Calculated properties

| formula | space group | case | functional | remark | result | measured |
|---|---|---|---|---|---|---|
| Ag4 Ga1 Si1 V2 | No. 166 | - | PBE | - | density 7.994 g/cm³; mean distance to the nearest neighbour 2.762 Å; lattice constant a 4.526 Å; lattice constant c 22.17 Å; mean distance from the V site to its 8 nearest neighbours 2.772 Å | - |
| Bi1 K3 Nb2 O9 | No. 99 | +3.6% biaxial (001) strain at constant perpendicular cell length | PBE | doubtful | energy relative to the unstrained cell 33.74 meV/atom | - |
| Ti2SnMoS8 | C2/m | +3.6% shear strain between [010] and [100] | GFN1-xTB (tight binding) | - | density of states within about 0.4 eV of the Fermi level 0.608 states/eV per atom; energy relative to the unstrained cell 2.104 meV/atom; shear stress 0.990 GPa | - |
| Cs2 Rb1 S8 Ta1 | No. 121 | - | LDA | - | lowest optical phonon at the zone centre (negative if imaginary) 20.28 cm⁻¹ | - |
| La2YLuO6 | P3m1 | - | r²SCAN+rVV10 | doubtful: it includes the strain energy of another functional's geometry | formation energy -3.9 eV per atom | - |
| ZrTi3N4 | C2/m | +1.5% uniaxial strain along [001] | PET-MAD-S 1.6 (machine-learned potential) | - | volume 10 Å³ per atom | - |
| wurtzite gallium mononitride | No. 186 | uniaxial [0001] strain of +2% | PBEsol | - | volume 12 Å³ per atom | unstrained GaN (P63mc): volume 11.52 Å³/atom (diffraction) |
| zinc blende SiGe | - | under biaxial strain of +2.4% in the (110) plane | GFN1-xTB (tight binding) | without LO-TO splitting | highest zone-center phonon 322 cm⁻¹ | Si0.5Ge0.5 (diamond-type random alloy, Fd-3m): highest zone-centre phonon 490 cm⁻¹ (film, 300 K, Raman scattering) |
| Na1 Nb1 S2 | No. 194 | - | PW91 | - | calculated smallest direct gap 1.369 eV | - |
| Cr1 Fe1 Lu1 O4 | No. 160 | - | CHGNet 0.3.0 (machine-learned potential) | - | bulk modulus 126 GPa | - |
| InOBr (indium oxide bromide) | No. 59 | uniaxial [010] strain of +1.5% | PET-OMat-S+D3(BJ) (machine-learned potential) | - | energy relative to the unstrained cell 1.228 meV/atom; uniaxial stress, positive in tension 1.197 GPa | - |
| O6 Pb2 Sn1 Ti1 | No. 38 | shear strain of +4.5% between the [001] and [010] directions | PBEsol+U | - | electron effective mass 0.42 electron masses | - |
| Ca1 Ga2 | No. 166 | - | PBE | - | density of states within about 0.2 eV of the Fermi level 0.503 states/eV per atom; mean Fermi velocity 6.784 10⁵ m/s | - |
| Al1 As8 B7 | No. 187 | - | PBE+D3(BJ) | - | formation energy 0.6 eV per atom | - |
| Co4NiSi10 | I4/m | - | MACE-MPA-0 (machine-learned potential) | - | formation energy -0.5 eV per atom | - |
| Hf1 N4 Nb1 Ti2 | No. 10 | shear strain of +0.75% between the [100] and [010] directions | PBE | - | mean distance to the nearest neighbour 2.163 Å; shortest distance from Hf to its first shell of neighbours 2.212 Å; longest distance from Hf to its first shell of neighbours 2.219 Å | - |
| NaBiS2 | R-3m | +2.25% biaxial strain in the (0001) plane | GW (G0W0 from PBE) | - | calculated smallest direct gap 2.140 eV | NaBiS2 (alloy, Fm-3m): band gap 1.4 eV (nanostructure, optical absorption) |
| Zn2Ga3AlO8 | R-3m | - | PBEsol+U | - | calculated band gap 3.0 eV | - |
| C1 Cr1 Fe1 N1 | No. 156 | under biaxial strain of -0.8% in the (0001) plane | PBE | doubtful | mean in-plane stress, positive in tension -2.913 GPa | - |
| C4 Nb1 Ta1 W2 | No. 10 | under biaxial strain of +0.5% in the (100) plane | PBE | - | volume 11 Å³ per atom | - |
| Ag$_2$SiF$_6$ (silver fluosilicate) | No. 225 | - | SevenNet-0 (machine-learned potential) | without LO-TO splitting | highest zone-center phonon 684 cm⁻¹ | - |
| Hf1 Se1 Te1 | - | 2D slab, +1.5% in-plane biaxial strain | PBEsol | - | work function 4.8 eV | - |
| Cd1 Cu2 O4 | No. 160 | - | SevenNet-0 (machine-learned potential) | - | energy relative to the I41/amd structure 108.7 meV/atom | - |
| HgS (mercury(II) sulfide) | No. 186 | - | PBE0 | - | calculated smallest direct gap 0.894 eV | HgS (red, P3121): band gap 2.07 eV |
| MgS | F-43m | - | SCAN | - | volume 22 Å³ per atom | MgS (Fm-3m): volume 17.61 Å³/atom (diffraction) |
| LaGe (lanthanum monogermanide) | No. 62 | in the unit cell of LaSi | WC | - | density of states within about 0.2 eV of the Fermi level 0.836 states/eV per atom | - |
| wurtzite-derived zinc silicon nitride | - | under uniaxial strain of -3% in the [001] direction, other dimensions fixed | GLLB-SC | - | electron effective mass 0.35 electron masses | - |
| Al1 N2 Ta1 | No. 164 | - | LDA | doubtful: it includes the strain energy of another functional's geometry | formation energy -1.3 eV per atom | - |
| AlAsO$_4$ (aluminum orthoarsenate) | No. 152 | - | r2SCAN | - | density 3.335 g/cm³; mean distance to the nearest neighbour 1.693 Å; lattice constant a 5.036 Å; lattice constant c 11.28 Å; mean distance from the As site to its 4 nearest neighbours 1.683 Å | density 3.359 g/cm³ (trigonal), a = 5.03, c = 11.23 Å (trigonal) |
| Pb1 Si2 | No. 156 | in the unit cell of SnSi$_2$ | PBE | - | bulk modulus 68 GPa | - |
| Ge1 O4 Si1 | No. 14 | - | r2SCAN | - | volume 9 Å³ per atom | - |
| Hf1 O6 Pb2 Ti1 | No. 38 | - | r2SCAN | - | hole mass (harmonic mean over directions) 0.577 m_e | - |